Computed values

Q: What does r²SCAN give for cubic AgSn₂ [Fm3̄m, no. 225] (+1.6% biaxial strain in the (111) plane)?
A: The a-axis length is 6.733 angstrom, the mass density is 7.527 g cm⁻³, the mean NN distance is 2.883 angstrom, the shortest center-to-vertex distance in the Sn coordination polyhedron is 2.883 angstrom, the distance from tin to the furthest atom in its first coordination sphere is 2.927 angstrom and the strain component in the direction normal to (111) is -3.420 %.

Q: What does HSE give for tetragonal AgAs₂In₃S₂ [P4̄m2, no. 115] (at 4.5 GPa)?
A: The a-axis length is 4.139 angstrom, the lattice constant c is 11.62 angstrom, the mass density is 5.556 g cm⁻³, the mean NN distance is 2.514 angstrom, the shortest center-to-vertex distance in the In coordination polyhedron is 2.477 angstrom and the distance from indium to the furthest atom in its first coordination sphere is 2.571 angstrom.

Q: What does r²SCAN give for Ba3Lu4O9 [R3] (+1.5% uniaxial strain along [1-100])?
A: The a-axis length is 6.058 angstrom, the lattice constant c is 24.81 angstrom, the mass density is 8.018 g cm⁻³, the mean NN distance is 2.274 angstrom, the shortest center-to-vertex distance in the Ba coordination polyhedron is 2.692 angstrom and the distance from barium to the furthest atom in its first coordination sphere is 2.769 angstrom.
When unstrained Ba3Lu4O9 (R3) is measured, a = 6.03, c = 24.753 Å.

Q: What does r²SCAN give for hexagonal Hf₂NSc [P6₃/mmc, no. 194]?
A: The a-axis length is 3.228 angstrom, the lattice constant c is 15.66 angstrom, the mass density is 9.772 g cm⁻³, the mean NN distance is 2.502 angstrom, the shortest center-to-vertex distance in the Sc coordination polyhedron is 3.228 angstrom and the distance from scandium to the furthest atom in its first coordination sphere is 3.229 angstrom.

Task: estimate the r²SCAN+D3(BJ) result for orthorhombic AsInS₃ [Cmc2₁, no. 36].
Answer: a-axis length 3.688 angstrom, length of lattice vector b 18.68 angstrom, lattice constant c 6.309 angstrom, mass density 4.370 g cm⁻³ and mean NN distance 2.452 angstrom

Q: What does r²SCAN give for tetragonal GeNbSc [P4/nmm, no. 129]?
A: The a-axis length is 3.921 angstrom, the lattice constant c is 7.413 angstrom, the mass density is 6.132 g cm⁻³ and the mean NN distance is 2.798 angstrom.

Q: What does r²SCAN give for tetragonal FeNiPt₂ [P4/mmm, no. 123] (-2.25% uniaxial strain along [001])?
A: The a-axis length is 3.886 angstrom, the lattice constant c is 3.559 angstrom, the mass density is 15.59 g cm⁻³, the mean NN distance is 2.635 angstrom, the shortest center-to-vertex distance in the Ni coordination polyhedron is 2.635 angstrom and the distance from nickel to the furthest atom in its first coordination sphere is 2.748 angstrom.
In experiments on unstrained FeNiPt2 (ferronickelplatinum, P4/mmm), a = 3.871, c = 3.635 Å and the density is 15.39 g/cm³.

Q: What does GGA-PBEsol give for monoclinic ordered Cs₀.₂₅Rb₀.₇₅Br₂ [Cm, no. 8]?
A: The a-axis length is 19.33 angstrom, the length of lattice vector b is 6.469 angstrom, the lattice constant c is 8.850 angstrom, the mass density is 3.470 g cm⁻³, the mean NN distance is 2.932 angstrom and the β angle of the conventional unit cell is 117.2 deg.